First-principles data

Crystal, Space group, Case, Method, Remark, Result, expt.
Fe2V2O7, C2/c, -, hybrid DFT (HSE06), -, maximum local spin moment 3.483 Bohr magnetons, -
C6H7FO3, #1, pressure: 1 GPa, PET-OMat-S+D3(BJ) (machine-learned potential), -, V/N 7.8 Å³ per atom, "C6H7FO3 (P1) at ambient pressure: volume = 8.39 Å³/atom (150 K, diffraction)"
K2CAs2, C2/m, -, DFT (r2SCAN), -, calculated Eg^dir 1.799 eV, -
Ti3GeN2, P63/mmc, -, MACE-MPA-0 (machine-learned potential), -, elastic stiffness constant C44 139.2 GPa; Poisson's ratio (Voigt–Reuss–Hill average) 0.239; aggregate compressional wave velocity VP 8.082 km/s; isotropic aggregate VS 4.731 km/s; elastic-constant Debye temperature TD 686.2 K, -
Zr6PdGa, #200, -, AM05, -, density of states within about 0.2 eV of the Fermi energy 1.147 states/eV per atom, -
Co4AgRu5, #123, +1% strain applied along the [100] axis, DFT (r2SCAN), -, density of states within about 0.2 eV of the Fermi energy 1.201 states/eV per atom; degree of spin polarisation around EF -4.35 %; maximum local spin moment 1.477 Bohr magnetons, -
Ta4WCr3N4, #38, -, hybrid DFT (HSE06), -, E_f -0.61 eV atom⁻¹, -
Mn4P3, #12, -, HISS, -, calculated energy band gap 0.00 eV, -
Co10NiPtAl4, #44, -4.5% strain applied along the [100] axis, PBEsol+DMFT, -, highest long-lived on-site d-electron moment in the paramagnetic (PM) phase 0.627 Bohr magnetons; maximum instantaneous local moment of a d shell 1.531 Bohr magnetons; quasi-particle mass in units of the bare band mass 1.923, -
MnFe2Ni, #123, -1.6% (001) biaxial strain, DFT-PBEsol, doubtful, εzz (z normal to the (001) plane) 1.533 %, -
K2PbTa2O7, #139, -, DFT (LDA), without LO-TO splitting, maximum zone-center phonon frequency (no LO-TO splitting) 814 cm-1, -
Co5PdAl6, #65, -, DFT (r2SCAN), -, calculated energy band gap 0.00 eV, -